DFT results

Formula	Symmetry	Case	Theory	Remark	Result	experiment
orthorhombic Ge4 Si1	Imma	+3% isotropic strain within the (001) plane	PET-OMat-S (machine-learned potential)	-	volume 23.9 Å³/atom	-
tetragonal LaOCl	P4/nmm	+4.5% biaxial strain in the (100) plane, other dimensions held	DFT (PBE)	-	theoretical smallest direct gap 4.197 eV	-
trigonal N2 Nb1 V1	P3m1	+1% strain applied along the [1-100] axis	DFT (PBE)	-	lattice constant a 3.126 Å; lattice constant c 5.711 Å; density 5.952 g/cm³; mean distance to the nearest neighbour 1.910 Å; shortest distance from V to its first shell of neighbours 1.843 Å; longest distance from V to its first shell of neighbours 1.945 Å	-
orthorhombic Ge1 Si3 Sn4	Pmm2	-	PET-OMat-S (machine-learned potential)	-	volume 28.3 Å³/atom	-
B2PN	P-4m2	on the lattice of B2AsN	PET-OMAD-S (machine-learned potential)	without LO-TO splitting	top optical phonon 856 cm-1	-
cubic LiI	-	-	B3LYP	-	theoretical band gap 5.74 eV	band gap = 5.9 eV
PtNi3	Pm-3m	on the lattice of MnNi3	PET-OMat-S (machine-learned potential)	-	lowest optical phonon at the zone centre (negative if imaginary) 176.7 cm⁻¹	-
Bi1 Ni1 Sb1 Te4	-	isolated sheet	DFT (PBEsol)	-	density of states within about 0.2 eV of the Fermi level 0.717 states/eV per atom; largest spin moment on one atom 0.000 μB	-
orthorhombic Mn1 W1	Cmm2	-	DFT (PBEsol)	-	net moment 0.60 μB/atom	-
GaN	Fm-3m	on the lattice of ScN	DFT (PBEsol)	-	density of states within about 0.2 eV of the Fermi level 0.233 states/eV per atom; mean Fermi velocity 3.004 10⁵ m/s	-
Mo2 Re1 S5 Se1	-	isolated sheet, ε_biax = -0.8% in plane	DFT-LDA	doubtful	density of states within about 0.2 eV of the Fermi level 0.564 states/eV per atom	-
trigonal Mo1 N2 Nb1	P-3m1	-	MACE-MPA-0 (machine-learned potential)	-	bulk modulus 384 GPa	-
monoclinic Ag3 Co2 Cu1	P2/m	-	DFT-LDA	-	density of states within about 0.2 eV of the Fermi level 0.937 states/eV per atom; spin polarisation near the Fermi level -67.27 %; largest spin moment on one atom 1.644 μB	-
MnCoPdCu	Pmm2	-	DFT (PBEsol)	-	net moment 1.44 μB/atom	-
hexagonal Ge1 La2	P6_3/mmc	-	PET-OMat-S (machine-learned potential)	-	shear modulus (Hill average) 18.13 GPa; Young's modulus (Hill average) 48.49 GPa; elastic constant C11 70.54 GPa; elastic constant C12 51.64 GPa; elastic constant C13 29.87 GPa; elastic constant C33 83.56 GPa	-
Ruddlesden-Popper Ba2PbO4	I4/mmm	-	DFT (PBEsol)	-	volume 17.7 Å³/atom	volume = 17.44 Å³/atom (diffraction)